Simulation summary

DFT-LDA run on WSi5C6 (P3m1) finished: volume = 10.6 Å3/atom
r2SCAN meta-GGA run on cubic Ir7Cd (#225) finished: volume = 14.7 Å3/atom
DFT (PBEsol) run on hexagonal LuCuSi (#186) finished: volume = 16.6 Å3/atom; vs measured: LuCuSi (P63/mmc): volume = 17.33 Å³/atom (diffraction)
r2SCAN+rVV10 run on ScMnNi4 (F-43m) finished: volume = 12.6 Å3/atom
SCAN+rVV10 run on tetragonal VCu2Zn (#123) finished: volume = 12.1 Å3/atom
HSE06 hybrid DFT run on TiAg2Sb (P4/mmm) finished: volume = 18.5 Å3/atom
MACE-MPA-0 (machine-learned potential) run on rhombohedral GaAl3P3As (#160) finished: volume = 21.4 Å3/atom
DFT-LDA run on L10 titanium aluminide finished: volume = 15.4 Å3/atom
MACE-MPA-0 (machine-learned potential) run on trigonal Sn4Si3C (#156), +2.25% isotropic strain within the (0001) plane finished: volume = 25.5 Å3/atom
PET-MAD-S 1.6 (machine-learned potential) run on orthorhombic CdHg3ZnSe5 (#44), pressurized to 2 GPa finished: volume = 27.0 Å3/atom
DFT (PBEsol) run on rhombohedral CsKNb2O6 (#160) finished: volume = 13.8 Å3/atom
WC run on cubic LaAuCu4 (#216) finished: volume = 15.3 Å3/atom
r2SCAN meta-GGA run on tetragonal BeHg2Zn2Se5 (#119) finished: volume = 24.0 Å3/atom
DFT (PBEsol) run on BaCu2GeSe4 (I222) finished: volume = 24.8 Å3/atom
r2SCAN meta-GGA run on monoclinic Pb5Te3SSe (#8) finished: volume = 32.3 Å3/atom
DFT (PBEsol) run on monoclinic HfZr2Zn3Al6 (#12) finished: volume = 16.4 Å3/atom